We ran PBE on trigonal Mn₇NaO₇F (No. 156) (+1.6% strain along [0001], no Poisson relaxation) (remark: not the ground state) and found that its maximum site-projected spin moment is 4.017 μ_B, its E_strain is 1.093 meV/atom and its axial stress under uniaxial loading (tensile positive) is 1.752 GPa.
We ran PET-OMat-S+D3(BJ) (machine-learned potential) on orthorhombic PbCsI₂Br (No. 47) (optimization started from an orthorhombic Pmmm cell) and found that its mean atomic volume is 45 Å³/atom. In the lab, PbCsI2Br (P21/m) shows a volume of 48.16 Å³/atom (295 K, diffraction).
When trigonal ZrSe₂ (No. 164) is calculated with PBE+D3(BJ) (remark: without LO-TO splitting), the highest phonon wavenumber at q = 0 (without LO–TO splitting) is 250 cm^-1.
We ran PBEsol on cubic TlLa₃ (No. 221) (+1.5% (001) biaxial strain, out-of-plane dimension fixed) and found that its theoretical band-gap energy is 0.0 eV. In experiments on unstrained TlLa3 (L1_2, AuCu3 type, Pm-3m), the band gap is 0 eV (a metal, no gap).